First-principles data

monoclinic NaVF<sub>4</sub> in P2<sub>1</sub>/c by r2SCAN meta-GGA -> atomic volume 12.7 Å3/atom
monoclinic Zr<sub>2</sub>CoGa in P2<sub>1</sub>/m by r2SCAN meta-GGA -> atomic volume 17.9 Å3/atom
monoclinic ordered Mg<sub>0.4</sub>Cd<sub>0.6</sub>Te in C2 by DFT (PBEsol) -> atomic volume 33.9 Å3/atom
B7N4P3 in Cm by HSE06+D3 -> atomic volume 12.1 Å3/atom
monoclinic Sc<sub>3</sub>InGa<sub>4</sub>O<sub>12</sub> in C2/m by HSE06 hybrid DFT -> atomic volume 11.1 Å3/atom
cubic Ti<sub>3</sub>MnCr<sub>4</sub> in Im-3m by MACE-MPA-0 (machine-learned potential) -> atomic volume 13.5 Å3/atom
Ru8SiGe3 in Pm by BEEF-vdW -> atomic volume 14.0 Å3/atom
Al2Se3 in I41md by r2SCAN meta-GGA -> atomic volume 27.8 Å3/atom; vs expt.: Al2Se3 (Cc): volume = 24.63 Å³/atom (diffraction)